Calculated properties

KO3At (R3c) by HSE => unit-cell parameter a 6.222 Å, unit-cell parameter c 15.25 Å, calculated density 5.789 g cm⁻³, avg. NN distance r_NN 2.136 Å, average distance between K and its 12 nearest neighbours 3.125 Å
cesium rubidium lanthanum iodide (CsRb2LaI6) (No. 146) by evGW@r2SCAN => computed electronic band gap 6.77 eV
barium tin phosphide (Ba4SnP) (No. 123) by GGA-PBEsol => bulk modulus 26 GPa
Pb2Hg4Se3S3 (P1) by PET-OMAD-S (machine-learned potential) => min. optical phonon freq. at Γ (imag. as negative) 20.54 cm⁻¹
YbMn2Sb2 (P-3m1) by r²SCAN (remark: not the ground state; without LO-TO splitting) => highest Γ-point phonon frequency 182 cm⁻¹
IrCu2 intermetallic (No. 12) by HSE (remark: doubtful: it includes the strain energy of another functional's geometry) => formation enthalpy 0.23 eV per atom
Cu4SnSiS6 (Cm), -1.2% biaxial strain in the (001) plane by TASK => computed lowest direct band-gap energy E_dir 1.044 eV [experiment: unstrained Cu2Sn0.5Si0.5S3 (alloy, Cc): band gap = 1.4 eV]
Al4 As3 Ga2 P3 (No. 156) by r²SCAN => effective mass of electrons 0.30 m_0
SrPtNi intermetallic (No. 74) by HSE => density of states N(E) averaged over approximately E_F ± 0.4 eV 0.428 states/eV per atom
ordered Cd0.875Zn0.125Se (No. 156) by GGA-PBEsol => c13 38.09 GPa, c33 88.40 GPa, c44 13.50 GPa, Poisson's ratio (Hill) 0.365, polycrystalline longitudinal elastic wave velocity v_l 3.621 km s⁻¹, v_t (polycrystal) 1.671 km s⁻¹
TiVNi6 (Cmmm) by r2SCAN+rVV10 => average volume per atom 11.0 Å3/atom
ordered ZnSn0.5Si0.5Sb0.5P1.5 (No. 1) by r²SCAN => min. optical phonon freq. at Γ (imag. as negative) 80.09 cm⁻¹
Ba4Hf3O10 (I4/mmm), +2.25% shear strain between [100] and [001] by r²SCAN => min. optical phonon freq. at Γ (imag. as negative) 51.95 cm⁻¹
sodium copper carbide (NaCuC2) (No. 123), uniaxial strain ∥ [100]: +1%, transverse dimensions constant by GGA-PBEsol (remark: doubtful) => static ε_r 7.0
vanadium(II) selenide (No. 194), under uniaxial strain of +1% in the [0001] direction by HSE (remark: not the ground state) => magnetic moment 1.50 μB per atom
titanium tantalum germanide (Ti2TaGe3) (No. 47) by HSE => computed electronic band gap 0.00 eV